Crystal; Space group; System; Functional; Remark; Result; experimental value
Bi4Ta9Nb3S24; P-62m; -; HSE06; -; "computed lowest direct bandgap 0.67 eV; theoretical density 7.11 g/cc; E_compound − E_competing phases 4 meV/atom"; -
anatase-type SnO2; -; -; HSE06; -; computed lowest direct bandgap 3.86 eV; SnO2 (P42/mnm): band gap = 3.5 eV (n-type electrode)
Zn4B6O12Se; I-43m, #217; -; HSE06; -; "computed lowest direct bandgap 6.14 eV; computed band gap including spin-orbit coupling 6.08 eV; theoretical density 4.38 g/cc; E_compound − E_competing phases -12 meV/atom"; band gap = 4.42 eV (optical)
CsScIBr3; P21/c; -; HSE06; -; "computed lowest direct bandgap 4.22 eV; computed band gap including spin-orbit coupling 3.98 eV; theoretical density 3.58 g/cc; E_compound − E_competing phases 22 meV/atom"; -
SrC2; Cmce; -; r2SCAN; -; computed lowest direct bandgap 2.32 eV; -
CuVO2 (copper vanadium oxide); C2/m, #12; -; r²SCAN+U; -; computed lowest direct bandgap 1.04 eV; -
Cs4PrDy2BiSeS7; Cm; -; HSE06; 4f levels left out; computed lowest direct bandgap 3.22 eV; -
ZnThN2 (zinc thorium nitride); Pnma, #62; -; HSE06; -; "computed lowest direct bandgap 3.18 eV; theoretical density 8.94 g/cc; E_compound − E_competing phases -37 meV/atom"; -
NaInSn2P4 (sodium indium tin phosphide); I-4, #82; -; HSE06; -; computed lowest direct bandgap 1.20 eV; -
ZrSnTe3 (zirconium tin telluride); Fddd, #70; -; HSE06; -; "computed lowest direct bandgap 1.03 eV; theoretical density 5.76 g/cc; E_compound − E_competing phases 30 meV/atom"; -
(SF3)(BF4); F23, #196; -; HSE06; -; computed lowest direct bandgap 7.15 eV; -
ZnGa2SnN4; I-42m; -; HSE06; -; "computed lowest direct bandgap 1.94 eV; theoretical density 6.37 g/cc"; -
BiInSe3 (bismuth indium selenide); R3m, #160; -; HSE06; -; computed lowest direct bandgap 1.27 eV; -
BaSnGe; Pnma; -; HSE06; -; "computed lowest direct bandgap 0.81 eV; computed band gap including spin-orbit coupling 0.57 eV"; -
Ba7Hf(BO3)6; R-3; -; HSE06; -; "computed lowest direct bandgap 6.06 eV; computed band gap including spin-orbit coupling 6.00 eV"; -
Ti2Ta2O9 (titanium tantalum oxide); C2/m, #12; -; r2SCAN; -; computed lowest direct bandgap 3.70 eV; -
Li2Se2 (lithium selenide); R-3m, #166; -; r²SCAN+D4; -; computed lowest direct bandgap 0.45 eV; -
NH4Na2Tl3Be2InAlF14; P1, #1; -; HSE06; -; computed lowest direct bandgap 4.58 eV; -
HgBr2 (mercury bromide); Pa-3, #205; -; r²SCAN+rVV10; -; computed lowest direct bandgap 0.07 eV; HgBr2 (Cmc21): band gap = 3.6 eV
CsNa2Be6(BO3)5; C2; -; HSE06; -; computed lowest direct bandgap 6.19 eV; -
(NO)(PF6); Pc, #7; -; HSE06; -; computed lowest direct bandgap 4.67 eV; -
AgMnO4 (silver manganese oxide); I4_1/a, #88; -; HSE06; -; "computed lowest direct bandgap 1.85 eV; computed band gap including spin-orbit coupling 1.38 eV"; -
AgSi2As3; Cmc2_1, #36; -; HSE06+D3; -; "computed lowest direct bandgap 1.63 eV; theoretical density 5.04 g/cc; E_compound − E_competing phases 73 meV/atom"; -
half-Heusler TaIrGe; -; -; HSE06; -; "computed lowest direct bandgap 2.47 eV; theoretical density 13.92 g/cc; E_compound − E_competing phases -179 meV/atom"; -
B-Ta2O5; C2/c; -; r2SCAN; -; computed lowest direct bandgap 3.83 eV; Ta2O5 (Amm2): band gap = 4.0 eV (powder, diffuse reflectance)
half-Heusler HfNiSn; -; -; r2SCAN; -; computed lowest direct bandgap 1.40 eV; -
Rb3AsTe3; C2/c, #15; -; HSE06; -; computed lowest direct bandgap 1.42 eV; -
SrSi4O9; P-6c2, #188; -; HSE06; -; "computed lowest direct bandgap 6.57 eV; theoretical density 3.42 g/cc; E_compound − E_competing phases 49 meV/atom"; -
Tl2CaSe2 (thallium calcium selenide); R-3m, #166; -; HSE06; -; computed lowest direct bandgap 1.70 eV; -
CuAuGa2Te4; Pc; -; HSE06; -; "computed lowest direct bandgap 0.93 eV; theoretical density 6.56 g/cc; E_compound − E_competing phases 13 meV/atom"; -
OsB4 (osmium boride); P4_2/nmc, #137; -; HSE06; -; "computed lowest direct bandgap 3.08 eV; computed band gap including spin-orbit coupling 2.75 eV; theoretical density 9.90 g/cc; E_compound − E_competing phases 49 meV/atom"; -
Al2Sb3; P3m1; no spin; r²SCAN+rVV10; -; computed lowest direct bandgap 0.83 eV; -